Simulation summary

reidite (zirconium silicate), Sn_Si, 1 of 4 replaced by B1WC → computed widest gap near the Fermi level 5.507 eV, computed gap between filled and empty levels 5.507 eV [observed: undoped ZrSiO4 (body-centred tetragonal, I41/amd): band gap 6.5 eV (approximate experimental value)]
(110) Ba2CdAsBi surface (space group Cmc2_1), t_film = 4.6 Å by r2SCAN → computed smallest direct gap 1.059 eV
SrAuP (space group I-4m2), (100) surface, 8.6 Å film by LDA → computed band gap 0.00 eV
PbHfO3 (space group C2/m) by r2SCAN → volume 15.2 Å³/atom [observed: PbHfO3 (Pbam): volume 14.12 Å³/atom (diffraction)]